As measured, HgBr2 (Cmc21) has a volume of 32.73 Å³/atom (diffraction). Calculations on mercury(II) bromide in Pa-3 with r2SCAN+rVV10 yield a V/N of 27.6 Å³/atom.

Calculations on Li3Y13O10N6 in R-3m with r2SCAN yield a V/N of 13.5 Å³/atom.